SevenNet-0 (machine-learned potential) run on CoCu7 (P-6m2) finished: V/N = 12.8 Å³/atom
MACE-MPA-0 (machine-learned potential) run on TiW2CrCo8 (P3m1) finished: V/N = 12.0 Å³/atom
HSE06+D3 run on alpha-carbon tetrafluoride (C2/c), P = 1.5 GPa (remark: doubtful: two programs disagree under rVV10) finished: V/N = 11.7 Å³/atom [expt.: CF4 (C2/c) at ambient pressure: volume = 13.28 Å³/atom (diffraction)]
HSE run on Cu5Co2Ni5 (C2/m) (remark: doubtful: it includes the strain energy of another functional's geometry) finished: formation energy = 0.04 eV per atom